1. tetragonal CdHgSi<sub>2</sub>Te<sub>8</sub>Tl<sub>4</sub> in P-42m: PBEsol volume 30.3 Å³/atom
2. tetragonal AsCd<sub>2</sub>Na<sub>2</sub>P in P-4m2: PBEsol volume 22.2 Å³/atom
3. orthorhombic BMn<sub>2</sub> in Fddd: PET-MAD-S 1.6 (machine-learned potential) volume 8.6 Å³/atom; vs experiment: BMn2 (I4/mcm): volume 9.29 Å³/atom (diffraction)
4. monoclinic HfNbTe<sub>8</sub>Zr<sub>2</sub> in P2/m: r²SCAN+D3(BJ) volume 29.6 Å³/atom
5. cubic I<sub>4</sub>Si in I-43m: r²SCAN+D4 volume 50.3 Å³/atom; vs experiment: I4Si (Pa-3): volume 42.98 Å³/atom (diffraction)
6. rhombohedral F<sub>6</sub>InZn in R-3, uniaxially strained by -1.2% along [0001]: r2SCAN volume 13.2 Å³/atom
7. monoclinic Ag<sub>7</sub>Au<sub>3</sub> in C2/m: PET-OMAD-S (machine-learned potential) volume 16.7 Å³/atom
8. monoclinic C<sub>3</sub>Sn<sub>7</sub> in Cm: r2SCAN volume 24.3 Å³/atom
9. monoclinic I<sub>4</sub>KSb in C2/m, (100) biaxial strain, ε = +1.5%: MACE-MPA-0+D3(BJ) (machine-learned potential) volume 43.8 Å³/atom
10. hexagonal CaH<sub>6</sub>LuNa in P-6: HSE06 volume 10.9 Å³/atom
11. trigonal Hf<sub>2</sub>Pt<sub>2</sub>S<sub>3</sub>Se<sub>5</sub> in P3m1, pressurized to 4 GPa: MACE-MPA-0+D3(BJ) (machine-learned potential) volume 20.1 Å³/atom
12. tetragonal NbPtRu<sub>2</sub> in P4/mmm: PET-OMat-S (machine-learned potential) volume 15.1 Å³/atom
13. monoclinic CsSb in P2<sub>1</sub>/c: r2SCAN volume 48.0 Å³/atom; vs experiment: CsSb (P212121): volume 46.16 Å³/atom (diffraction)
14. BaCa3O4 in Cmmm: HSE06 volume 15.7 Å³/atom
15. orthopyroxene GeMgO<sub>3</sub>, (001) biaxial strain, ε = -2.25%: CAM-B3LYP volume 11.0 Å³/atom; vs experiment: unstrained GeMgO3 (C2/c): volume 10.88 Å³/atom (293 K, diffraction)
16. orthorhombic AuNb<sub>3</sub>Ta<sub>2</sub> in Cmmm: OFR2 volume 17.5 Å³/atom
17. BaGa2B2S7 in R32: TM volume 27.8 Å³/atom
18. trigonal InLiO<sub>6</sub>Pb<sub>2</sub> in P-31m: MACE-MPA-0 (machine-learned potential) volume 13.5 Å³/atom
19. cubic CuTa in Pm-3m: MACE-MPA-0 (machine-learned potential) volume 14.8 Å³/atom
20. orthorhombic BaCu<sub>4</sub>Se<sub>3</sub> in Cmcm: r2SCAN volume 20.0 Å³/atom
21. cubic Ag in Im-3m, pressurized to 7.5 GPa: EAM (force field) volume 16.1 Å³/atom; vs experiment: Ag (Fm-3m) at ambient pressure: volume 17.06 Å³/atom (diffraction)
22. orthorhombic IrLiSn<sub>2</sub> in Cmcm: PET-OMat-S (machine-learned potential) (remark: doubtful: it relaxed to a cell whose proportions differ from the given one's by over 8%) volume 20.4 Å³/atom
23. C14 Co<sub>2</sub>Ta in P6<sub>3</sub>/mmc, uniaxially strained by +4.5% along [11-20]: EAM (force field) volume 13.2 Å³/atom; vs experiment: unstrained Co2Ta (Fd-3m): volume 12.59 Å³/atom (diffraction)
24. tetragonal Pb<sub>5</sub>Se<sub>4</sub>Te in I4/m: r²SCAN+rVV10 volume 29.9 Å³/atom
25. tetragonal InLa<sub>2</sub>O<sub>2</sub> in I4/mmm, (001) biaxial strain, ε = +0.8%: HSE06 volume 24.9 Å³/atom
26. monoclinic AgCu<sub>4</sub>NiSn<sub>2</sub> in Pm, (010) biaxial strain, ε = +1%: WC volume 14.7 Å³/atom
27. tetragonal HfSeSi in P4/nmm: r2SCAN volume 18.0 Å³/atom; vs experiment: volume 18.27 Å³/atom (diffraction)
28. monoclinic Hf<sub>2</sub>N<sub>4</sub>TiZr in C2/m, (100) biaxial strain, ε = +1.5%: PET-MAD-S 1.6 (machine-learned potential) volume 11.5 Å³/atom
29. orthorhombic CoTaTi in Fmmm, (010) biaxial strain, ε = +4.5%: r2SCAN volume 15.5 Å³/atom
30. AgAl3Bi2Se2 in P-4m2, at 3 GPa: HSE06 volume 26.9 Å³/atom
31. orthorhombic Al<sub>2</sub>BiIrO<sub>8</sub> in Cmmm: r2SCAN volume 10.6 Å³/atom
32. rhombohedral Cu<sub>2</sub>STe in R3m: PBEsol volume 20.0 Å³/atom